When Mg4ZnSSe4 [R3m] is calculated with PBE0, the theoretical band gap is 3.74 eV.
We ran DFT-r2SCAN on trigonal Cu<sub>2</sub>ZrAs<sub>2</sub> [P-3m1, no. 164] and found that its theoretical band gap is 0.00 eV.
When hexagonal ZrPtIn [P-62m, no. 189] is calculated with WC, the theoretical band gap is 0.00 eV.
We ran HISS+SOC on Bi2OS2 [Ibam] (+3% shear strain between [100] and [001]) and found that its theoretical band gap is 1.78 eV. Experiment gives Bi2OS2 (P4/nmm) an optical gap of 0.99 eV (from a Tauc plot that assumes a direct transition, at an unstated temperature, by diffuse reflectance, on a powder).
When CaPt3Al2 [P6/mmm] is calculated with DFT (LDA), the theoretical band gap is 0.00 eV.
We ran DFT-HSE06 on Li3Sc3Ag3Al2Ga [Imm2] (remark: doubtful: the gap is so narrow that the bands may be crossed or inverted) and found that its theoretical band gap is 0.09 eV.
When orthorhombic AuAlO<sub>2</sub> [Pna2<sub>1</sub>, no. 33] is calculated with DFT-HSE06, the theoretical band gap is 3.03 eV.
We ran HSE06+D3 on CO2 [R-3m] (at 1.5 GPa) and found that its theoretical band gap is 8.50 eV.
When orthorhombic Ga<sub>2</sub>SeS<sub>2</sub> [Imm2, no. 44] is calculated with DFT-HSE06, the theoretical band gap is 1.69 eV.
When Al3As2Sb [P3m1] (at 2 GPa) is calculated with DFT (LDA), the theoretical band gap is 0.40 eV.
When double perovskite Ca<sub>3</sub>WO<sub>6</sub> (sheared by +0.75% between the [100] and [010] axes) is calculated with DFT-r2SCAN, the theoretical band gap is 3.63 eV. In the lab, unstrained Ca3WO6 (P21/c) shows a band gap of 3.6 eV (powder, diffuse reflectance).
When orthorhombic Ge<sub>7</sub>C [Pmm2, no. 25] is calculated with DFT (LDA), the theoretical band gap is 0.00 eV.
We ran HSEsol on B2 NiMn [Pm-3m, no. 221] (uniaxial strain ε = -0.8% along [110]) and found that its theoretical band gap is 0.00 eV. In the lab, unstrained NiMn (L1_0, P4/mmm) shows a band gap of 0 eV (a metal, no gap).
We ran DFT-HSE06 on monoclinic TiVN<sub>2</sub> [C2/m, no. 12] and found that its theoretical band gap is 0.00 eV.
We ran OFR2 on cubic CaMgZnAl [F-43m, no. 216] and found that its theoretical band gap is 0.00 eV.
When rhombohedral Ga<sub>4</sub>AlN<sub>5</sub> [R3m, no. 160] is calculated with r²SCAN+rVV10, the theoretical band gap is 2.47 eV. Experiment gives Al0.2Ga0.8N (alloy, P63mc) an optical gap of 3.88 eV (film, n-type, on sapphire, from transmission cut-off near 320 nm, nominal composition, optical transmission).
We ran MN15-L on monoclinic HfS<sub>3</sub> [P2<sub>1</sub>/m, no. 11] (uniaxial strain ε = -4.5% along [010]) and found that its theoretical band gap is 1.02 eV. Experimentally, unstrained HfS3 (P21/m) has a band gap of 1.95 eV.
When monoclinic InGaAlP<sub>3</sub> [Cc, no. 9] is calculated with DFT-HSE06, the theoretical band gap is 2.32 eV.
When Cs2LiInCl6 [P-3m1] is calculated with DFT-HSE06, the theoretical band gap is 5.05 eV.
We ran HISS on Sn4SSe2Te [R3m] (on the lattice of Pb4SSe2Te) and found that its theoretical band gap is 0.57 eV.
We ran r²SCANh on tetragonal CsCl<sub>2</sub> [I4/mmm, no. 139] and found that its theoretical band gap is 3.29 eV.
We ran HSEsol on zincblende CdSe and found that its theoretical band gap is 1.34 eV. Measurements on it find a band gap of 1.7 eV (zincblende, 300 K).
When tetragonal Ti<sub>2</sub>Ge [I4/mcm, no. 140] is calculated with DFT-HSE06, the theoretical band gap is 0.00 eV.
When orthorhombic TiMo<sub>2</sub>Al [Ama2, no. 40] is calculated with DFT-PBEsol, the theoretical band gap is 0.00 eV.
We ran DFT (LDA) on W3TiN4 [Pm] and found that its theoretical band gap is 0.00 eV.
We ran r²SCAN+rVV10 on Mo4TeSSe6 [Cm] and found that its theoretical band gap is 0.85 eV.
When tetragonal Ga<sub>3</sub>PAs<sub>2</sub> [I-4m2, no. 119] (ε<sub>biax</sub> = +2.4% in the (001) plane) is calculated with DFT-HSE06, the theoretical band gap is 1.41 eV.
When Cu2Ni [Cmcm] is calculated with r²SCAN+SOC, the theoretical band gap is 0.00 eV.
When orthorhombic BaSi<sub>2</sub> ((010) biaxial strain, ε<sub>∥</sub> = +1.6%, ε<sub>⊥</sub> = 0) is calculated with WC, the theoretical band gap is 0.90 eV. As measured, unstrained BaSi2 (orthorhombic, BaSi2 type, Pnma) has a band gap of 1.3 eV (300 K, indirect; one of two listed values).
We ran DFT (LDA) on monoclinic Sc<sub>3</sub>In<sub>2</sub>YN<sub>6</sub> [P2/m, no. 10] and found that its theoretical band gap is 0.59 eV.
We ran HISS+SOC on monoclinic Pb<sub>4</sub>Se<sub>2</sub>STe [Cm, no. 8] (uniaxial strain ε = +2% along [001]) (remark: doubtful: the k-points may have missed a band edge, or a crossing of bands) and found that its theoretical band gap is 0.80 eV.
When scheelite-type SrMoO<sub>4</sub> is calculated with DFT-HSE06, the theoretical band gap is 5.25 eV.